Calculated properties

crystal & space group & case & theory & remark & result & observed \\
\hline
KTaO3 & Pm-3m & - & vdW-DF-cx & the highest polar mode's & TO phonon at Γ 532 cm⁻¹ & - \\
WOF4 & P-1 & - & B3LYP & it relaxed far from the starting structure & lattice constant a 6.182 Å; lattice constant b 9.922 Å; lattice constant c 12.277 Å; cell angle α 110.14 degrees; cell angle β 91.19 degrees; cell angle γ 93.34 degrees & - \\
monoclinic GeP & - & - & AM05 & it relaxed far from the starting structure & lattice constant a 21.821 Å; lattice constant b 3.609 Å; lattice constant c 11.629 Å; cell angle β 124.02 degrees & a = 15.195, b = 3.634, c = 9.194 Å (single crystal, single-crystal X-ray diffraction, on the paper's own axes) \\
1T-VSe2 & - & - & vdW-DF2 & - & lattice constant a 3.562 Å; lattice constant c 6.390 Å & a = 3.348, c = 6.122 Å (CdI2 type) \\
Tl2Cd2(SO4)3 & P213 & - & DFT-PBE & - & volume 15.7 Å³ per atom & volume 14.69 Å³/atom (diffraction) \\
Pd(IO3)2 & Pbca & - & revPBE & it relaxed far from the starting structure & computed least direct gap 1.36 eV & - \\
GaAs & - & on the r2SCAN structure & G₀W₀@HSE06 & - & computed band gap 1.66 eV & band gap 1.43 eV (sphalerite, at Γ) \\
kyawthuite (BiSbO4) & C2/c & - & DFT-HSE06 & - & static permittivity 18.4 & static permittivity 19.3 (powder, microwave dielectric measurement) \\
monoclinic ZrO2 & - & - & SCAN & - & elastic constant C33 217 GPa; elastic constant C44 88.1 GPa; elastic constant C66 133 GPa & - \\
GdPdBi & F-43m & - & PBE0 & - & spin moment of Gd 7.07 μB & - \\
grossular (Ca3Al2Si3O12) & - & - & revPBE & - & electronic permittivity 3.22 & - \\
ferruccite (NaBF4) & Cmcm & - & DFT-PBEsol & - & lattice constant a 6.876 Å; lattice constant b 6.179 Å; lattice constant c 6.886 Å & a = 6.842, b = 6.272, c = 6.795 Å (293 K, synchrotron powder XRD, on the paper's own axes) \\
pyrite-type PtSb2 & Pa-3 & - & DFT-r2SCAN & - & lattice constant a 6.504 Å & a = 6.44 Å \\
B2 YMg & - & - & DFT-r2SCAN & - & bulk modulus 44 GPa & bulk modulus 42 GPa (Voigt average from measured stiffnesses) \\
spinel CdCr2O4 & - & - & DFT-PBEsol & - & electronic permittivity 6.47 & electronic permittivity 4.6 (cubic spinel, single crystal, infrared reflectivity fit) \\
A15 Nb3Ge & - & - & rev-vdW-DF2 & - & energy of formation -0.28 eV per atom & - \\
Na2Ti3O7 & P2_1/m & on the r2SCAN structure & LAK & - & computed band gap 3.70 eV & optical gap 3.7 eV (pristine, undoped, UV-vis diffuse reflectance) \\
cementite (Fe3C) & - & - & rev-vdW-DF2 & - & spin moment of Fe 1.80 μB & - \\
BaSi2O5 & Pnma & - & HSEsol & of the electrons alone, at long wavelengths & refractive index 1.61; birefringence 0.0270 & refractive index 1.617 (sanbornite (β, orthorhombic), at 589 nm, single value for biaxial crystal) \\
U3Si & I4/mcm & - & SCAN & - & energy of formation -0.16 eV per atom & formation enthalpy -0.239 eV/atom (298 K) \\
covellite CuS & P6_3/mmc & - & B3LYP & without LO-TO splitting & top optical phonon 475 cm⁻¹ & CuS (P63/mmc): highest zone-centre phonon 475 cm⁻¹ (film, Raman spectroscopy) \\
O'3-NaNiO2 & - & - & PBE+D3 & - & bulk modulus 120 GPa & bulk modulus 119.6 GPa (monoclinic Jahn-Teller distorted layered, 290 K, high-pressure neutron powder diffraction) \\
Li3N & P6/mmm & - & rVV10 & - & lattice constant a 3.631 Å; lattice constant c 3.859 Å & a = 3.66, c = 3.88 Å (C32 type (approximately)) \\
cubic SrF2 & - & - & OFR2 & - & volume 15.9 Å³ per atom & volume 15.54 Å³/atom (diffraction) \\
ilmenite FeTiO3 & R-3 & on the r2SCAN+U structure & G₀W₀@r2SCAN+U with spin-orbit coupling & - & computed band gap 1.81 eV & - \\
L10 NbIr & - & - & vdW-DF2 & - & volume 17.2 Å³ per atom & volume 15.68 Å³/atom (diffraction) \\
AlI3 & P2_1/c & - & SCAN & - & volume 44.0 Å³ per atom & volume 41.17 Å³/atom (diffraction) \\
skutterudite LaOs4Sb12 & - & - & DFT (LDA) & - & lattice constant a 9.250 Å & a = 9.303 Å (filled skutterudite) \\
cubic FeGe & - & - & DFT-PBEsol & - & net moment 0.51 μB per atom & saturation moment per atom 0.5 μB (cubic B20) \\
RbSc(SeO3)2 & P6_3mc & on the r2SCAN structure & r2SCANh & - & computed least direct gap 5.63 eV & optical gap 4.9 eV (298 K, UV-vis diffuse reflectance) \\
NdB4 & P4/mbm & - & DFT-PBE & - & energy of formation -0.56 eV per atom & formation enthalpy -266 kJ/mol (give or take 0.016, at 298 K) \\
rock-salt NaF & - & - & RPBE & of the electrons alone, at long wavelengths & refractive index 1.35; birefringence 0.000 & refractive index 1.33 (average index) \\